Simulation summary

[LAK] triclinic SrGe2O5 (P-1, No. 2): conduction-band effective mass = 0.35 m_0
[DFT (PBE)] calcite-type CdCO3: volume per atom = 12 Å^3/atom [experiment: volume = 11.39 Å³/atom (diffraction)]
[SCAN] rutile SnO2 (P42/mnm) (remark: without LO-TO splitting): maximum zone-center phonon frequency (no LO-TO splitting) = 778 cm^-1 [experiment: highest zone-centre phonon = 782 cm⁻¹ (rutile, single crystal, B2g)]
[r2SCAN+D3(BJ)] Ge3Si3P4As2, sheet, +2% in-plane biaxial strain (remark: doubtful): ionization potential = 5.8 eV
[DFT (PBEsol)] monoclinic SbAlPAs (Cc, No. 9): ρ = 4.827 g/cm3, average nearest-neighbor distance = 2.463 Å, lattice parameter a = 8.707 Å, unit-cell parameter b = 7.808 Å, lattice constant c = 6.722 Å, ∠(a, c) of the conventional cell = 129.9 degrees
[DFT (PBEsol)] MnCoB (Pnma) (remark: not the ground state): volume per atom = 9 Å^3/atom
[DFT (PBEsol)] Li2Nb3S6Te (Amm2): density of electronic states g(E) within roughly 0.4 eV on either side of the Fermi level = 0.329 states/eV per atom
[DFT (PBE)] hexagonal In3V3N8 (P-6, No. 174), (0001) biaxial strain, ε = -1.6%: lattice parameter a = 8.525 Å, lattice constant c = 3.321 Å, ρ = 4.840 g/cm3, average nearest-neighbor distance = 1.853 Å, min. V–1NN distance = 1.727 Å, largest V–ligand distance in the first coordination shell = 1.872 Å
[DFT (PBE)] cubic V4O (Pm-3m, No. 221), same cell size and shape as V4N: density of electronic states g(E) within roughly 0.2 eV on either side of the Fermi level = 1.352 states/eV per atom
[PBE+D3] trigonal GaAlNP (P3m1, No. 156): calculated electronic band gap = 0.0 eV
[DFT (PBEsol)] vacancy-ordered double perovskite Cs2WCl6 (Fm-3m): volume per atom = 29 Å^3/atom [experiment: volume = 29.87 Å³/atom (293 K, diffraction)]
[PET-MAD-S 1.6 (machine-learned potential)] trigonal ZrNbN2 (P3m1, No. 156): volume per atom = 14 Å^3/atom
[CHGNet 0.3.0 (machine-learned potential)] rhombohedral In5NP2As2 (R3m, No. 160): volume per atom = 25 Å^3/atom
[DFT (PBEsol)] B20 NiSi (P213, No. 198), under uniaxial strain of +2.4% in the [001] direction: volume per atom = 11 Å^3/atom [experiment: unstrained NiSi (Pnma): volume = 12.09 Å³/atom (diffraction)]
[WC] CrBr3, sheet, +1% in-plane biaxial strain: ionization potential = 6.4 eV
[revPBE] cubic ZnRh2O4 (Fd-3m, No. 227): calculated lowest direct bandgap = 0.894 eV [experiment: band gap = 2.1 eV (normal spinel, approximate value, ligand-field gap)]
[PBE0@PBE] rhombohedral LiAsF6 (R-3, No. 148), (0001) biaxial strain, ε = -0.8%: calculated lowest direct bandgap = 9.062 eV
[DFT (PBE)] CuCo2Ge2 (Pmma), +0.8% biaxial strain in the (100) plane: magnetization M = 0.1 μB per atom
[PW91] monoclinic Zr2CN (C2/m, No. 12): calculated electronic band gap = 0.0 eV
[PBE+D4] rhombohedral InGaSeTe (R3m, No. 160), (0001) biaxial strain, ε = +0.5%: volume per atom = 30 Å^3/atom
[r2SCAN meta-GGA] hexagonal Cu3V2Sb4 (P63/mmc, No. 194), under uniaxial strain of -1.5% in the [1-100] direction: lattice parameter a = 8.435 Å, lattice constant c = 5.275 Å, ρ = 7.888 g/cm3, average nearest-neighbor distance = 2.618 Å, min. Cu–1NN distance = 2.637 Å, largest Cu–ligand distance in the first coordination shell = 2.866 Å
[PW91] SnGe3Se2S2 (Pm): directionally averaged hole effective mass (harmonic mean) = 0.387 m_0
[DFT (PBE)] hexagonal Na2Te (P63/mmc, No. 194): volume per atom = 29 Å^3/atom [experiment: Na2Te (Fm-3m): volume = 32.42 Å³/atom (diffraction)]
[PBE+D2] hexagonal Ni2AsSb (P-6m2, No. 187), external pressure of 8 GPa: density of electronic states g(E) within roughly 0.2 eV on either side of the Fermi level = 0.458 states/eV per atom, mean carrier speed at the Fermi energy = 6.233 10⁵ m/s